vdW-DF2 gives As2GeHg2P2Sn (space group C2) (superlattice, 1/1 stacking) (remark: doubtful: it includes the strain energy of another functional's geometry) a formation energy of 0.17 eV per atom.

MS2 gives SeTi (space group P-6m2) a volume of 16.9 Å³ per atom. When SeTi (P63/mmc) is measured, the volume is 17.06 Å³/atom (diffraction).

r2SCAN gives Fe2CuCo2NiCdGa (space group P-4m2) (2 + 2 superlattice) (remark: doubtful: it includes the strain energy of another functional's geometry) a formation energy of 0.03 eV per atom.

SevenNet-0 (machine-learned potential) predicts that Ca2LuGeN (space group P4/mmm) has a volume of 20.8 Å³ per atom.